Calculated properties

* NbW<sub>3</sub>S<sub>8</sub> (P-6m2): rev-vdW-DF2 computed E<sub>gap</sub> 0.0 eV
* PbCl<sub>2</sub> (P6<sub>3</sub>mc): rev-vdW-DF2 density ρ 5.074 g/cc, average nearest-neighbor distance 2.922 angstrom, unit-cell edge length a 4.404 angstrom, lattice constant c 10.84 angstrom, average nearest-neighbor distance at the 3-coordinate Cl site 2.925 angstrom; vs measured: PbCl2 (orthorhombic, Pnma): density = 5.909 g/cm³ (277 K)
* fluorite-type SrF<sub>2</sub>, biaxial ε<sub>∥</sub> = +0.5%, (001) plane: GGA-PBE (remark: doubtful) directionally averaged hole effective mass (harmonic mean) 2.278 m₀
* Cu<sub>5</sub>Co<sub>3</sub> (P-6m2), at the lattice parameters of Cu<sub>5</sub>Al<sub>3</sub>: GGA-PBE computed E<sub>gap</sub> 0.0 eV
* Na<sub>5</sub>NiSO<sub>2</sub> (P4/mmm), biaxial ε<sub>∥</sub> = -2%, (100) plane: GGA-PBEsol volume 18 Å^3/atom; vs measured: unstrained Na5NiSO2 (P4/mmm): volume = 18.99 Å³/atom (diffraction)
* ReSSe (P63mc): DFT-LDA ΔH<sub>f</sub> -0.3 eV atom⁻¹
* Pb2Si6CGe7 (P3m1): vdW-DF-cx DOS within ~0.4 eV of E<sub>F</sub> 0.210 states/eV per atom
* TiMoS3Te (P3m1): PBE+D3(BJ) volume 19 Å^3/atom